When Cu$_{2}$HgRuSe$_{4}$ (P2$_{1}$, monoclinic) is calculated with r²SCAN+rVV10, the E$_{form}$ is -0.3 eV atom⁻¹.

We ran r2SCAN on NaMoRe$_{2}$O$_{6}$ (P$\bar{1}$, triclinic) and found that its cell volume per atom is 13 A^3/atom.

We ran r2SCAN on Cs$_{3}$Au$_{3}$Bi$_{2}$ (R$\bar{3}$m, rhombohedral) and found that its E$_{form}$ is -0.5 eV atom⁻¹.

We ran r²SCAN+rVV10 on RuSi$_{2}$O$_{7}$ (P1, triclinic) and found that its volumetric mass density is 3.50 g/cc, its formation energy ΔE$_{cp}$ relative to the most competing phases is 51 meV/atom and its cohesive energy (E$_{coh}$) is 5.79 eV atom⁻¹.

We ran r2SCAN on Y$_{2}$CoNi$_{9}$ (Pmma, orthorhombic) and found that its net magnetization is 0.4 μB per atom.

We ran r²SCAN+U+rVV10 on YBiO$_{4}$ (P2/c, monoclinic) (NM calculation) and found that its E$_{form}$ is -2.3 eV atom⁻¹.

When ordered CuSn$_{1.5}$Si$_{0.5}$N$_{2}$ (Cm, monoclinic) is calculated with r²SCAN+rVV10, the E$_{form}$ is -0.2 eV atom⁻¹.

We ran r2SCAN on Fe$_{2}$MnAl (P4/mmm, tetragonal) and found that its net magnetization is 2.0 μB per atom. In the lab, Fe2MnAl (Fm-3m) shows a saturation moment per atom of 0.3425 μB (2 K, spontaneous magnetization).

We ran r2SCAN on HfWRu (Cmmm) and found that its E$_{form}$ is -0.6 eV atom⁻¹.

When Li2CoFeAlS5 (P1) is calculated with the RPA on formation and cohesion (on r²SCAN's orbitals), the RPA cohesive energy is 3.85 eV atom⁻¹.

When stibiocolumbite (NbSbO$_{4}$) is calculated with G0W0 with the Bethe-Salpeter equation (from r²SCAN), the G0W0-BSE energy of the first direct exciton is 3.96 eV and the computed excitonic binding energy entering the optical bandgap is 0.41 eV.

We ran r2SCAN on Al3O4(OH) (C2) and found that its compression modulus is 224 GPa.

We ran r2SCAN on Fe5Ir2Ga (P4/mmm) and found that its volumetric mass density is 11.62 g/cc, its formation energy ΔE$_{cp}$ relative to the most competing phases is 89 meV/atom, its cohesive energy (E$_{coh}$) is 5.18 eV atom⁻¹ and its electronic density of states at the Fermi level N(E$_{F}$) is 0.66 per eV per atom.

When LiAg$_{2}$F$_{6}$ (P321, trigonal) is calculated with r2SCAN, the E$_{form}$ is -1.7 eV atom⁻¹.

We ran r²SCAN+U on Li$_{8}$Mn$_{3}$GeO$_{9}$ (P31m, trigonal) and found that its volumetric mass density is 3.22 g/cc and its formation energy ΔE$_{cp}$ relative to the most competing phases is 67 meV/atom.

When Cs$_{3}$MgInSn$_{3}$ (P2$_{1}$/m, monoclinic) (NM calculation) is calculated with r2SCAN, the volumetric mass density is 3.98 g/cc and the cohesive energy (E$_{coh}$) is 2.31 eV atom⁻¹.

When CrAg (C2/m, monoclinic) is calculated with r2SCAN, the cell volume per atom is 16 A^3/atom.

We ran r2SCAN on SrCu$_{4}$O$_{3}$ (C2/m, monoclinic) and found that its cell volume per atom is 14 A^3/atom.

We ran HSE06+D3 on Ti$_{8}$OsCu$_{2}$Te (P2/c, monoclinic) and found that its E$_{form}$ is -0.3 eV atom⁻¹.

When Cs$_{2}$TlMnCl$_{6}$ (Fm$\bar{3}$m, cubic) is calculated with r²SCAN+rVV10, the shear modulus μ is 12 GPa and the Young's modulus is 32 GPa.

We ran G0W0@HSE06 with spin-orbit coupling on BaPbSn (P-3m1) (start: HSE06) and found that its G0W0 class margin is 0.65 eV.

We ran r²SCAN+U on wurtzite MnO and found that its computed band gap is 1.1 eV. Measurements on MnO (Fm-3m) find a band gap of 3.6 eV (298 K).

We ran r2SCAN on BaMnSbSe4 (Pnnm) and found that its maximum local magnetic moment is 4.26 μB, its net magnetization is 0.00 T and its min(E$_{non}$-FM) − E$_{FM}$ is -12 meV per magnetic atom.

We ran r²SCAN+rVV10 on the (001) facet of ordered PrB$_{2}$O$_{4}$I$_{0.5}$Cl$_{0.5}$ (P1, triclinic) (alternate slab termination) and found that its surface energy per unit area is 0.3 J/m2.